alumotantite (AlTaO4); PET-OMat-S (machine-learned potential); cell volume per atom 10 A^3/atom [experiment: volume = 10.06 Å³/atom (diffraction)]
elpasolite Cs2LiYCl6, pressurized to 3 GPa; LDA; cell volume per atom 24 A^3/atom [experiment: Cs2LiYCl6 (Fm-3m) at ambient pressure: volume = 28.82 Å³/atom (diffraction)]